DFT results

WC gives substitutional Al on the Ga site in titanium gallium nitride (Ti10Ga6N) (space group P-31m) (doped with 16.7% aluminum) a near-Fermi-level density of states (DOS, window half-width ≈ 0.4 eV) of 0.955 states/eV per atom.
r2SCAN gives intermetallic WZnAl2(100) surface (space group I-4m2) (slab thickness = 9.2 Å) a surface energy of 2.41 J/m².
PET-MAD-S 1.6 (machine-learned potential) gives Ca4YSe5 (space group I4/mmm) a mean atomic volume of 25.7 Å3/atom.
r2SCAN+D3(BJ) predicts that a 2D sheet of Sc2Bi2Sb2Te9 (space group Cm) (2-layer-thick film) (remark: doubtful) has a hole conductivity effective mass (directional harmonic mean) of 2.000 m₀.
HSE12s gives niobium telluride (Nb2Te3) (space group P21/m) a near-Fermi-level density of states (DOS, window half-width ≈ 0.4 eV) of 0.379 states/eV per atom.
r2SCAN gives substitutional Cu on the Zn site in intermetallic CaMgYZn (space group F-43m) (1 of 8 replaced) an energy of substitution of 0.68 eV.
r2SCAN predicts that intermetallic SrCa3Rh(001) surface (space group P-1) (slab thickness = 7.0 Å) has a surface energy of 0.50 J/m².
As measured, undoped Zn3V2O8 (Cmce) has a band gap of 2.96 eV (powder, UV-vis absorption edge with integrating sphere). HSE12 gives Hg substituting for Zn (site 2 of 2) in Zn3V2O8 (space group Cmce) (1 in 6) a calculated max. energy gap near EF of 4.553 eV and a calculated gap between the highest occupied and lowest unoccupied levels of 4.553 eV.
vdW-DF-cx gives intermetallic MgAu4CuAl2 (space group R-3m) a calculated energy band gap of 0.00 eV.
HSE06 predicts that ordered MoSe1.6Te0.4 (space group Cm) has a calculated energy band gap of 1.32 eV.
r2SCAN+D3(BJ)-ATM predicts that a neutral Ca-on-Ba antisite in BaCa3Pd (space group I4mm) (25-atom cell, from the pure elements) has a formation enthalpy of -0.03 eV.
HSE06 gives Ir2Co2PbGeO12 (space group P31m) a net magnetization of 0.11 Bohr magnetons per atom.
HSE06 predicts that M'-gadolinium orthotantalate(010) surface (slab thickness = 16.4 Å) has a maximum local spin moment of 6.934 μB.
HISS+SOC gives the (100) surface of TaRh2Zn (space group I4/mmm) (6.1 Å film) a near-Fermi-level density of states (DOS, window half-width ≈ 0.2 eV) of 0.758 states/eV per atom.
WC predicts that cadmium magnesium zinc telluride (CdMgZn4Te6) (space group Cm) (remark: doubtful: it includes the strain energy of another functional's geometry) has a formation energy referenced to the Cm phases of CdZn5Te6 and CdMg5Te6 of 13.75 meV/atom.
rVV10 gives vanadium sulfide (V3S2) (space group I4/mmm) a near-Fermi-level density of states (DOS, window half-width ≈ 0.2 eV) of 0.712 states/eV per atom, a Voigt–Reuss–Hill shear modulus of 46.94 GPa, an aggregate Young's modulus Y (VRH) of 117.0 GPa, an elastic constant C11 of 297.2 GPa, an elastic constant C12 of 78.20 GPa and an elastic constant C13 of 17.08 GPa.